Simulation summary

Formula & Space group & Theory & Remark & V/N [Å^3/atom] & observed \\
\hline
rock-salt MnO & Fm-3m & r2SCAN & - & 11 & volume = 10.99 Å³/atom (diffraction) \\
Al2NiY & Cmcm & PBEsol & - & 17 & - \\
Heusler Pd2TiSn & Fm-3m & rev-vdW-DF2 & - & 17 & - \\
Ba2GaSe4 & P21/c & vdW-DF3-opt2 & - & 30 & - \\
CuLaOSe & P4/nmm & r²SCAN+D4 & - & 18 & volume = 18.19 Å³/atom (diffraction) \\
B2 AuCs & - & vdW-DF3-opt2 & - & 37 & volume = 38.60 Å³/atom (293 K, diffraction) \\
GdS3Sc & Pnma & LAK & - & 22 & volume = 21.24 Å³/atom (diffraction) \\
marokite (CaMn2O4) & - & revPBE & - & 12 & volume = 10.82 Å³/atom (20 K, diffraction) \\
GeIn2Na2Se6 & Cc & BLYP & - & 33 & volume = 28.33 Å³/atom (293 K, diffraction) \\
L21 AlCu2Mn & - & PET-OMat (a learned potential that was trained on PBE), at its own relaxed structure and not DFT's & - & 13 & volume = 13.17 Å³/atom (diffraction) \\
full-Heusler Co2MnSi & - & vdW-DF-cx & - & 11 & volume = 11.09 Å³/atom (diffraction) \\
CdSb-type SbZn & - & vdW-DF3-opt2 & - & 25 & volume = 24.41 Å³/atom (diffraction) \\
CTGS (Ca3Ga3O14Si2Ta) & - & LAK & - & 13 & volume = 12.35 Å³/atom (diffraction) \\
HfAu2 & I4/mmm & revTPSS & - & 18 & - \\
Ni2Sc & Fd-3m & vdW-DF3-opt2 & - & 13 & volume = 13.84 Å³/atom (diffraction) \\
I4SeTl6 & P4/mnc & RPBE & it relaxed far from the starting structure & 50 & volume = 37.04 Å³/atom (diffraction) \\
CdP2Si & I-42d & RPBE & - & 22 & - \\
MoO7TeZn2 & P21 & revPBE+D3 & D3 may have made this false & 14 & volume = 14.14 Å³/atom (293 K, diffraction) \\
spinel N4Sn3 & - & PBE & - & 14 & - \\
crednerite (CuMnO2) & - & r2SCAN & - & 12 & volume = 11.38 Å³/atom (diffraction) \\
orthorhombic GeS & Pnma & r2SCAN & - & 22 & volume = 20.48 Å³/atom (diffraction) \\
CsCl-type TmZn & - & LAK & - & 22 & volume = 21.70 Å³/atom (diffraction) \\
pseudowollastonite-type O3SiSr & - & HSE06 & - & 15 & volume = 14.92 Å³/atom (293 K, diffraction) \\
O4Os & C2/c & r²SCAN+D4 & - & 15 & O4Os (C2): volume = 16.43 Å³/atom (diffraction) \\